compound  symmetry  case  theory  remark  result  experimental value
AlTi$_4$C$_2$N$_3$  R3m  -  PET-OMat-S (machine-learned potential)  -  G$_{Hill}$ 167.8 GPa; VRH-averaged elastic modulus E 411.1 GPa; C11 470.5 GPa; C12 138.1 GPa; C13 132.7 GPa; C33 498.1 GPa  -
CrFCl$_2$  Immm  -1% biaxial strain in the (001) plane  vdW-DF-C09  doubtful  CBM effective mass 0.99 m_0  -
Al$_3$PdSr  I4mm  -  PET-OMat-S (machine-learned potential)  -  C44 36.92 GPa; Hill-averaged Poisson ratio 0.301; longitudinal sound velocity v$_l$ (polycrystalline) 5.008 km/s; polycrystalline transverse sound velocity 2.670 km/s; Θ$_D$ (elastic) 320.9 K  -
C$_{23}$H$_6$F$_{10}$O$_2$S$_2$  P-1  at 1 GPa  rVV10  -  volume per atom 10.7 A^3/atom  C23H6F10O2S2 (P-1) at ambient pressure: volume 12.06 Å³/atom (293 K, diffraction)
WSnS$_2$Se$_2$  Pm  at 4 GPa  DFT-HSE06  -  computed band gap E$_g$ 0.00 eV  -
Cr$_3$Si (trichromium silicide)  Fm-3m  -  DFT (LDA)  -  lowest q = 0 optical phonon frequency ν$_{opt}$ (minus sign if imaginary) 185.2 cm⁻¹  -
Zn3CdHfO6  R3m  -  DFT-r2SCAN  -  volume per atom 13.2 A^3/atom  -
ZnMnLa$_2$As$_2$S$_2$  P-4m2  -0.5% biaxial strain in the (100) plane  DFT-PBEsol  -  magnetization M 0.00 μB/atom  -
VZrHf$_2$N$_4$  Pmmm  -  DFT-PBEsol  without LO-TO splitting  top zone-centre optical mode 587 cm⁻¹  -
Ru$_3$NbTa$_2$  P4/mmm  at 20 GPa  SCAN  -  density of states within about 0.2 eV of the Fermi energy 0.696 states/eV per atom  -
B3 beryllium sulfide  -  -0.75% biaxial strain in the (111) plane  DFT-HSE06  -  computed minimum direct band gap 6.726 eV; hole effective mass m$_h$* harmonically averaged over directions 0.447 m_0; strain energy per atom 1.244 meV per atom; mean in-plane stress (negative in compression) -1.856 GPa  -
Pd$_2$TiZrSi$_2$  R3m  +1.6% biaxial strain in the (11-20) plane  DFT-r2SCAN  doubtful  CBM effective mass 1.05 m_0  -